{"compound": "Cu3Au-type Zn3Mn", "system": "using the TiZn3 cell parameters", "method": "GGA-PBEsol", "elastic Debye temperature [K]": 302.9}
{"compound": "Heusler Co2MnSi", "space_group": "Fm-3m, #225", "method": "LDA", "elastic Debye temperature [K]": 588.7, "experiment": "Debye temperature 520 K (calorimetric, low-temperature specific heat)"}
{"compound": "rocksalt chromium nitride", "method": "GGA-PBEsol", "remark": "not the ground state", "elastic Debye temperature [K]": 634.6}
{"compound": "ordered In0.25Ga0.75Sb0.75As0.25", "space_group": "Amm2, #38", "method": "MACE-MPA-0 (machine-learned potential)", "elastic Debye temperature [K]": 218.0}